Calculated properties

Task: estimate the PBEsol result for NaCl-type LiBr.
Answer: low-frequency dielectric constant 12.6
As measured, it has a static permittivity of 13.25 (tabulated).

Q: What does PBE give for ScAlGaN3 [C2/c]?
A: The low-frequency dielectric constant is 61.2.

Task: estimate the PBEsol result for TiGe3O8 [Immm].
Answer: low-frequency dielectric constant 26.4

Q: What does PBEsol give for SiO2 [Pna21]?
A: The low-frequency dielectric constant is 3.9.
In experiments on SiO2 (amorphous, fused quartz), the static permittivity is 3.9 (at 1 MHz).

Task: estimate the PBE result for Ti2LaKO6 [Pmm2].
Answer: low-frequency dielectric constant 262.7

Task: estimate the PBE+D3(BJ) result for CdBr2 [R-3m] (on the lattice of CdCl2).
Answer: low-frequency dielectric constant 8.0
When unstrained CdBr2 (C19, R-3m) is measured, the static permittivity is 8.6 (low frequency).

Task: estimate the r2SCAN result for SnNaP [P63mc] (+3% biaxial strain in the (10-10) plane).
Answer: low-frequency dielectric constant 14.5

Q: What does PBEsol give for ZnMg2O3 [P-3m1] (-1.5% uniaxial strain along [0001], other dimensions held)?
A: The low-frequency dielectric constant is 13.1.

Q: What does PBE+D3(BJ) give for 2H-WSe2 (-3.6% uniaxial strain along [0001], other dimensions held)?
A: The low-frequency dielectric constant is 14.2.
In the lab, unstrained WSe2 (P63/mmc) shows a static permittivity of 16 (in the basal plane).

Task: estimate the LDA result for K3Cl2I [P-6m2] (at 2 GPa).
Answer: low-frequency dielectric constant 4.7

Task: estimate the PBEsol result for GaAlN2 [R-3m] (on the lattice of ScGaN2).
Answer: low-frequency dielectric constant 327.7

Q: What does PBEsol give for hexagonal Y2O3 [P-3m1] (+3% shear strain between [11-20] and [0001])?
A: The low-frequency dielectric constant is 19.3.
In experiments on unstrained Y2O3 (Ia-3), the static permittivity is 15 (approximate value).

Task: estimate the PBE+D3(BJ) result for HfO2 [P-3m1] (+5.4% shear strain between [11-20] and [0001]).
Answer: low-frequency dielectric constant 18.2
As measured, unstrained HfO2 (phase not stated) has a static permittivity of 25 (298 K).

Q: What does PBE give for wurtzite GaN?
A: The low-frequency dielectric constant is 10.9.
Experimentally, GaN (P63mc) has a static permittivity of 9 (hexagonal, 298 K).

Task: estimate the PBEsol result for GaP [R-3m] (+3.6% biaxial strain in the (0001) plane, other dimensions held) (remark: doubtful).
Answer: low-frequency dielectric constant 14.9
In experiments on unstrained GaP (cubic, F-43m), the static permittivity is 11.1.

Q: What does PBE give for ZnBeS2 [I-42d]?
A: The low-frequency dielectric constant is 8.6.

Q: What does PBEsol give for LuYO3 [P3m1] (+2.4% uniaxial strain along [0001], other dimensions held)?
A: The low-frequency dielectric constant is 21.1.

Q: What does PBE give for AlGaInP3 [P3m1] (+1.5% shear strain between [0001] and [11-20]) (remark: doubtful)?
A: The low-frequency dielectric constant is 12.8.

Task: estimate the PBEsol result for ZrHfBa2O6 [P4/mmm] (at 6 GPa).
Answer: low-frequency dielectric constant 45.8

Task: estimate the PBE+D3(BJ) result for WS2 [P63/mmc] (+3% biaxial strain in the (0001) plane).
Answer: low-frequency dielectric constant 12.1

Task: estimate the PBE result for LaGe2TaO8 [I-4m2] (on the lattice of LaSi2TaO8).
Answer: low-frequency dielectric constant 15.3

Task: estimate the PBEsol result for GeSiN2O [Cc] (-2% uniaxial strain along [010]).
Answer: low-frequency dielectric constant 6.8

Task: estimate the r2SCAN+D4 result for ZnCd2S3 [Imm2] (at 3 GPa).
Answer: low-frequency dielectric constant 8.4

Q: What does PBEsol give for zinc blende ZnO (remark: doubtful)?
A: The low-frequency dielectric constant is 11.5.
Measurements on ZnO (P63mc) find a static permittivity of 8.8 (298 K).

Q: What does LDA give for wurtzite BP [P63mc] (at 10 GPa)?
A: The low-frequency dielectric constant is 9.4.
Measurements on BP (phase not stated) at ambient pressure find a static permittivity of 11 (zero frequency).

Q: What does PBE+D3(BJ) give for Ti2N2ClBr [Pmm2] (remark: doubtful)?
A: The low-frequency dielectric constant is 83.0.

Task: estimate the PBEsol result for Al5InN6 [P3m1].
Answer: low-frequency dielectric constant 9.4

Q: What does PBE give for LiNaSe [F-43m] (-2.25% biaxial strain in the (001) plane)?
A: The low-frequency dielectric constant is 8.2.

Task: estimate the PBE result for CdZnS2 [P3m1] (-4.5% biaxial strain in the (0001) plane) (remark: doubtful).
Answer: low-frequency dielectric constant 9.5

Q: What does PBE+D3(BJ) give for W3MoS8 [P-6m2] (-2.25% biaxial strain in the (0001) plane, other dimensions held)?
A: The low-frequency dielectric constant is 12.1.

Q: What does PBE give for CdMgSSe [P3m1] (+1.2% biaxial strain in the (10-10) plane) (remark: doubtful)?
A: The low-frequency dielectric constant is 8.8.

Task: estimate the PBEsol result for spinel Hf3N4 (remark: doubtful).
Answer: low-frequency dielectric constant 57.7
When Hf3N4 (amorphous) is measured, the static permittivity is 30 (film, grown by atomic layer deposition).